Stillinger-Weber (force field) predicts that cadmium sulfide [P63mc] (P = 1.5 GPa) has a mean atomic volume of 24 Å^3/atom. In the lab, CdS (F-43m) at ambient pressure shows a volume of 24.81 Å³/atom (diffraction).

DFT (LDA) predicts that SnSc2Se2S2 [Cm] has a mean atomic volume of 23 Å^3/atom.

PET-OMAD-S (machine-learned potential) predicts that ordered In0.5Al0.5Ge [P4/mmm] (remark: doubtful: it relaxed to a cell whose proportions differ from the given one's by over 8%) has a mean atomic volume of 20 Å^3/atom.

DFT-PBEsol gives PdV8 [I4/mmm] (P = 4.5 GPa) a mean atomic volume of 13 Å^3/atom.

HISS gives ilmenite-type zinc metastannate (uniaxially strained by +3.6% along [0001]) a mean atomic volume of 11 Å^3/atom.

BEEF-vdW predicts that AlBAsSb [Pmm2] has a mean atomic volume of 21 Å^3/atom.

DFT (r2SCAN) predicts that PbSnSeTe [R-3m] has a mean atomic volume of 31 Å^3/atom.

r²SCAN+rVV10+SOC gives Hf5BN4 [I4/m] (at 1.5 GPa) a mean atomic volume of 12 Å^3/atom.